{"formula": "Sr2Ti2Sb2OF2", "sg": "I4/mmm", "case": "+2% biaxial strain in the (001) plane, other dimensions held", "xc": "BLYP", "electronic density of states near the Fermi level (within about 0.2 eV) [states/eV per atom]": 0.455}
{"formula": "WV2SnS8", "sg": "P2/m", "xc": "r²SCAN+D3(BJ)", "remark": "doubtful", "arithmetic mean of the Voigt and Reuss shear moduli [GPa]": 26.27, "Young's modulus E in the Hill approximation [GPa]": 63.95, "VRH Poisson's ratio": 0.217}
{"formula": "Cr1 F6 Ga1", "sg": "P-3, No. 147", "xc": "r2SCAN", "magnetic moment per atom [Bohr magnetons per atom]": 0.37}
{"formula": "HfCl4", "sg": "P2/c", "xc": "SCAN", "remark": "doubtful", "mh* (harmonic average over directions) [mₑ]": 1.726}
{"formula": "C2H6Cd", "sg": "P21/c, No. 14", "case": "+4.5% [010]/[100] shear strain", "xc": "r²SCAN+D3(BJ)", "ΔE vs. the undeformed cell [meV atom⁻¹]": 0.336, "tangential stress [GPa]": 0.255}
{"formula": "Al1 B6 N7", "sg": "R3, No. 146", "xc": "PBEsol", "cell volume per atom [A^3/atom]": 9.4}
{"formula": "HP1-SiS2", "case": "[001] axis strained uniaxially by -2.4%", "xc": "LDA", "calculated direct gap Eg,dir [eV]": 3.256}
{"formula": "Cu2 Si2 U1", "sg": "P4/nmm, No. 129", "xc": "SevenNet-l3i5 (machine-learned potential)", "cell volume per atom [A^3/atom]": 15.4, "lab value": "Cu2 Si2 U1 (I4/mmm): volume = 15.75 Å³/atom (diffraction)"}
{"formula": "Ge3 Hg4 Si1", "sg": "R3m, No. 160", "case": "lattice fixed to that of Sn4SiGe3", "xc": "r²SCAN-L", "electronic density of states near the Fermi level (within about 0.2 eV) [states/eV per atom]": 0.351}
{"formula": "Ca1 Nb1 O6 V1", "sg": "P-1, No. 2", "case": "ordering with P-1 symmetry, 67% of pairs unlike", "xc": "PBEsol+U", "remark": "doubtful: it includes the strain energy of another functional's geometry", "configurational energy (Cm ordering taken as zero) [meV atom⁻¹]": -4.583}
{"formula": "TiRuRhAl", "sg": "F-43m", "xc": "MS1", "calculated electronic band gap [eV]": 0.27}
{"formula": "Fe1 Ni6 Pd1", "sg": "P4/mmm, No. 123", "xc": "WC", "magnetic moment per atom [Bohr magnetons per atom]": 0.83}